r²SCAN run on ThSi2-type Si2Y finished: E_surf for the lowest-energy termination of the most easily formed face = 0.56 J/m2, work function of the most stable termination of the lowest-energy surface = 3.84 eV
HSE06+D3 run on orthorhombic CuGaS4Sn (Imma, No. 74) finished: magnetization M = 0.00 μB/atom
HSE06 run on PdW7Se16 (P1) finished: computed band gap = 0.41 eV
r²SCAN run on rhombohedral O12S3Y2 (R-3c, No. 167) finished: average volume per atom = 17.1 Å^3/atom [experimental value: O12S3Y2 (Pbcn): volume = 15.91 Å³/atom (diffraction)]
r2SCAN+rVV10 run on ScCdSn (Cmmm) finished: magnetization M = 0.00 μB/atom
r²SCAN run on cubic Ca6O8Ru (Fm-3m, No. 225) finished: modulus of rigidity = 71 GPa, modulus of elasticity = 176 GPa
r²SCAN run on Sc16RuAl47 (I4/mmm), (001) surface finished: surface energy γ = 1.52 J/m2
GW (G0W0@r2SCAN) run on AuScS2 (R-3m), start: r²SCAN finished: computed band gap = 2.64 eV
the study of a defect (r2SCAN+rVV10, against HSE06's band edges) run on tetragonal Ag3Ga2InSe6 (I-4, No. 82), bromine interstitial (Br_i) finished: defect formation enthalpy at mid-gap EF under the growth conditions most favourable to the defect = 2.26 eV, midgap interstitial formation energy E_form relative to the elemental phase = 1.18 eV
HSE06, as a correction to r2SCAN+rVV10 run on sphalerite-type CdTe, (110) slab finished: IP (HSE06) = 5.74 eV, HSE06 electron affinity of the most stable surface = 4.16 eV [experimental value: ionisation energy = 5.8 eV ((110) face); CdTe (F-43m): electron affinity = 4.28 eV]
r²SCAN run on monoclinic ClGdMoO4 (C2/m, No. 12) (remark: the magnetic order is undecided) finished: magnetization M = 0.00 μB/atom
r2SCAN+rVV10 run on orthorhombic CsCu2Se4V (Ama2, No. 40) finished: theoretical density = 5.03 g/cm³, E_hull (compound itself excluded from the hull) = -25 meV atom⁻¹, E_coh = 3.95 eV per atom